Simulation summary

SnGeO2 (P4/nmm) by LDA -> computed E_g^dir 1.903 eV
CdZnTe2 (P3m1), -2.4% (0001) biaxial strain by GW (G0W0 from PBEsol) -> computed E_g^dir 1.277 eV
ZnSnO3 (R3m), -1.2% biaxial strain in the (0001) plane by HSE06 -> computed E_g^dir 0.979 eV; vs lab value: unstrained ZnSnO3 (R-3): optical gap 3.7 eV (at an unstated temperature, by optical absorption)
GeSiC2 (P63mc) by B3LYP -> computed E_g^dir 5.313 eV
In3GaN4 (Pm), uniaxial strain ε = +1% along [010] by PBEsol (remark: doubtful: the gap is so narrow that the bands may be crossed or inverted) -> computed E_g^dir 0.050 eV
HgBe3S2Se2 (Pmm2), +1% (010) biaxial strain by HSE06@PBE -> computed E_g^dir 2.420 eV
beta-Li3PO4 by PBE+D3 -> computed E_g^dir 6.049 eV; vs lab value: Li3PO4 (γ, Pnma): band gap 8.0 eV (single crystal)
Yb2SnTiO6 (P4/mmm), on the lattice of Eu2SnTiO6 by r2SCAN (remark: 4f levels left out) -> computed E_g^dir 2.870 eV
GeSi5N8 (R-3m) by rev-vdW-DF2 -> computed E_g^dir 2.376 eV
ScAl3N4 (P3m1) by GW (G0W0 from PBEsol) -> computed E_g^dir 4.453 eV
WMoS4, sheet by PBEsol -> computed E_g^dir 1.816 eV
Ga4TeSe2S (P3m1), +1.5% biaxial strain in the (0001) plane by r2SCAN+D4 -> computed E_g^dir 0.706 eV
In6Te2Se3S (Cm), -4.5% (010) biaxial strain by PBE+D3 -> computed E_g^dir 0.221 eV
TaNbO5 (Pm) by HSE06 -> computed E_g^dir 3.720 eV
Ba3CdSn4O12 (Pmm2), same cell size and shape as Ba3SrSn4O12 by HSE06@PBE -> computed E_g^dir 2.437 eV
BiSbTe3, free-standing 2D crystal by PBE0@PBE -> computed E_g^dir 1.977 eV
Sc3GaN4 (C2/m) by HSE03 -> computed E_g^dir 2.191 eV
Hf2ZrSe6 (P-3m1) by PBE+D3(BJ) -> computed E_g^dir 1.007 eV
cubic SrF2 (Fm-3m) by PBE+D3 -> computed E_g^dir 6.933 eV
CuNbO3 (R-3c), +2% biaxial strain in the (0001) plane, other dimensions held by HSE06 -> computed E_g^dir 1.368 eV; vs lab value: unstrained CuNbO3 (C2/m): smallest direct gap 2.09 eV (powder, diffuse reflectance)
rock-salt BaSe (Fm-3m), -0.75% (001) biaxial strain by GW (G0W0 from PBE) -> computed E_g^dir 3.234 eV; vs lab value: unstrained BaSe (NaCl type, Fm-3m): smallest direct gap 3.66 eV (single crystal, 2 K, direct gap at X point)
Sn2Pt2S7Se (Cm), uniaxial strain ε = -1.5% along [100] by PBE+D3(BJ) -> computed E_g^dir 1.076 eV
Li2ZnGeO4 (C2/m) by GW (G0W0 from PBEsol) -> computed E_g^dir 5.163 eV
InGa2BN4 (Cm), at a pressure of 20 GPa by GW (G0W0 from PBE) -> computed E_g^dir 2.376 eV